DFT results

| crystal | symmetry | case | theory | remark | result | experiment |
|---|---|---|---|---|---|---|
| TiSn2S4Se2 | P3m1, No. 156 | neutral missing Se atom (VSe) (next to 3 Ti), 36-site supercell | r2SCAN+D3(BJ) | - | mean outward shift of the defect site's first shell of neighbours 0.261 Å; largest shift of a host atom 0.288 Å | - |
| GaAs | - | Te substituting for As (TeAs), 1 out of 16 | GGA-PBEsol | - | lattice constant a 5.738 Å; mean distance from the doped site to its 4 nearest neighbours 2.701 Å; change in volume per atom 2.580 % | - |
| CdAs | Pbca, No. 61 | (010) surface, 11.7 Å thick film | HSE06@PBE | - | ionization energy 4.91 eV | - |
| BiSb3Te6 | Cm | neutral Sb vacancy (site 1 of 3), 30-atom cell | PBE+D3(BJ) | doubtful | net spin moment of the cell 0.360 μB; largest spin moment on one atom 0.026 μB | - |
| BaSrF2I2 | Imma | - | HSE06@PBE | - | calculated widest gap near the Fermi level 5.229 eV; calculated gap between filled and empty levels 5.229 eV | - |
| AgCuSn | I4/mmm | (001) surface, 12.6 Å film | r²SCAN | - | work function 4.37 eV | - |
| FeCoNi2 | Pmmm, No. 47 | (110) surface, 6.0 Å thick film | GGA-PBEsol | - | mean distance to the nearest neighbour 2.421 Å; distance between the film's outermost nuclei 4.028 Å; shortest distance between two atoms 2.410 Å | - |
| K2Pt4Se3S3 | Cm, No. 8 | neutral interstitial Li (Li_i), 24-site supercell | GGA-PBE | - | calculated widest gap near the Fermi level 0.935 eV; calculated gap between filled and empty levels 0.000 eV | - |
| Cu | Fm-3m | (110) surface, 3.8 Å film | EAM (force field) | - | surface energy 1.42 J/m2 | Cu (Fm-3m): mean surface energy 1.65 J/m² |
| SnSSe | C2/m, No. 12 | 2D sheet, 1L nanosheet | PET-OMat-S+D3(BJ) (machine-learned potential) | - | cleavage energy 0.33 J/m2 | - |
| rock-salt HfC | Fm-3m, No. 225 | (001) surface, 11.5 Å thick film | GGA-PBEsol | - | mean distance to the nearest neighbour 2.267 Å; distance between the film's outermost nuclei 9.251 Å; shortest distance between two atoms 2.217 Å | - |
| TiZrTe4 | P2/m, No. 10 | 2D sheet, 1L nanosheet | RPBE | - | calculated band gap 0.00 eV | - |
| cubic AlP | - | - | PBE+D4 | - | highest zone-centre vibration of the computed cell 445.0 cm⁻¹ | - |
| cubic BaSnO3 | - | - | PBE+D3(BJ) | - | volume 14.7 Å³/atom | volume 13.87 Å³/atom (diffraction) |
| NiAs-type CrSb | P63/mmc, No. 194 | (11-20) surface, 6.0 Å thick film | GGA-PBEsol | - | density of states within about 0.4 eV of the Fermi level 0.659 states/eV per atom; spin polarisation near the Fermi level 20.11 %; largest spin moment on one atom 3.575 μB | - |
| cubic SrTiO3 | Pm-3m, No. 221 | - | GGA-PBEsol | - | bulk modulus 186 GPa | bulk modulus 176 GPa |
| In2NCl | Pmn21, No. 31 | 2D sheet, 1L nanosheet | PBE+D3(BJ) | - | electron affinity 4.56 eV | - |
| Al3InP2O10 | P1, No. 1 | - | GGA-PBE | - | calculated band gap 3.68 eV | - |
| SrPd2BiP | I4mm, No. 107 | (110) surface, 4.4 Å thick film | optB88-vdW | - | calculated band gap 0.00 eV | - |
| W3S3TeSe2 | Cm, No. 8 | 2D sheet, N = 2 layers | rev-vdW-DF2 | doubtful | electron affinity 5.44 eV | - |
| Cd4SeS3 | P-43m, No. 215 | - | Stillinger-Weber (force field) | - | shear modulus (Hill average) 38.66 GPa; Young's modulus (Hill average) 95.21 GPa; energy of mixing from CdS and CdSe in the F-43m structure 4.061 meV/atom | - |
| PtNiGeSi | P21/m, No. 11 | (010) surface, 3.5 Å thick film | optB88-vdW | - | work function 4.64 eV | - |
| BiCl3 | - | 2D sheet | WC | - | electron affinity 4.52 eV | - |
| GaAlAs2 | Cm, No. 8 | - | GGA-PBE | - | volume 23.6 Å³/atom | - |